sX-LDA predicts that CuO2F2 (C2/m) (remark: doubtful: the cells may be in different spin or electronic states, so their differences needn't come from the stated change) has a computed largest energy gap near the Fermi level of 6.029 eV and a computed E_gap (HOMO-LUMO) of 6.029 eV. DFT-HSE06 gives a Cs-for-Ba substitution (10-fold site) in Ba4OBr6 (P63mc) (1 in 16) a computed largest energy gap near the Fermi level of 3.628 eV, a computed E_gap (HOMO-LUMO) of 1.897 eV, a total spin moment per cell of 1 Bohr magnetons and a maximum site-projected spin moment of 0.922 Bohr magnetons. DFT-HSE06 predicts that a Co-for-Pd substitution in InPd2Zr2Sb (I-42d) (1 in 8) (remark: doubtful: the k-mesh, or the interpolation on it, may be too coarse) has a computed largest energy gap near the Fermi level of 0.667 eV. DFT-HSE06 gives ZnS (zinc sulphide) (P3m1) a computed largest energy gap near the Fermi level of 3.416 eV and a computed E_gap (HOMO-LUMO) of 3.416 eV. When ZnS (sphalerite, F-43m) is measured, the band gap is 3.54 eV (298 K). DFT-HSE06 gives Mo2WSn2S10 (P1) a computed largest energy gap near the Fermi level of 0.755 eV and a computed E_gap (HOMO-LUMO) of 0.755 eV. HISS gives a sheet of GaRhSe3 a computed largest energy gap near the Fermi level of 1.959 eV and a computed E_gap (HOMO-LUMO) of 1.959 eV. AM05 gives AgGa2S3I (Cm) a computed largest energy gap near the Fermi level of 1.029 eV and a computed E_gap (HOMO-LUMO) of 1.029 eV. SG4 predicts that a Lu-for-Ba substitution in BaH5O3Cl (P4/nmm) (1 in 4) has a computed largest energy gap near the Fermi level of 4.118 eV and a computed E_gap (HOMO-LUMO) of 0.000 eV. PBEsol+D3(BJ) gives a neutral Cu antisite on the Ag site in AgCuS (silver copper sulfide) (Cmcm) (24-atom cell) a computed largest energy gap near the Fermi level of 0.317 eV and a computed E_gap (HOMO-LUMO) of 0.317 eV. As measured, undoped AgCuS (room-temperature orthorhombic (beta), Cmc21) has a band gap of 0.9 eV (optical diffuse reflectance). DFT-HSE06 predicts that AgGeAsO5 (C2/c) has a computed largest energy gap near the Fermi level of 2.352 eV and a computed E_gap (HOMO-LUMO) of 2.352 eV. DFT-r2SCAN predicts that Be substituting for Al (site 1 of 2) in GaAl3As4 (Pmm2) (1 in 12) has a computed largest energy gap near the Fermi level of 1.752 eV and a computed E_gap (HOMO-LUMO) of 0.000 eV. Experiment gives undoped Ga0.25Al0.75As (alloy, F-43m) a band gap of 2.0 eV (300 K, indirect, Schottky barrier photoresponse). PBE0 predicts that a neutral missing Rb atom (site 1 of 2) in SnPbZn2Rb4 (Amm2) (32-atom cell) has a computed largest energy gap near the Fermi level of 0.573 eV and a maximum site-projected spin moment of 0.069 Bohr magnetons. DFT-HSE06 gives a Te-for-Se substitution in ordered ZnS0.75Se0.25 (P63mc) (1 in 6) a computed largest energy gap near the Fermi level of 2.256 eV and a computed E_gap (HOMO-LUMO) of 2.256 eV. DSH predicts that a N-for-S substitution (site 4 of 4) in RbSbS2 (P-1) (1 in 16) (remark: doubtful) has a computed largest energy gap near the Fermi level of 2.157 eV. evGW0@r2SCAN predicts that AgC4N3 (silver tricyanomethanide) (Ima2) has a computed largest energy gap near the Fermi level of 6.144 eV and a computed E_gap (HOMO-LUMO) of 6.144 eV. DFT-PBEsol predicts that an As-for-P substitution in palmierite-type Ba3P2O8 (1 in 8) (remark: doubtful: two programs disagree under PBEsol) has a computed largest energy gap near the Fermi level of 5.094 eV and a computed E_gap (HOMO-LUMO) of 5.094 eV.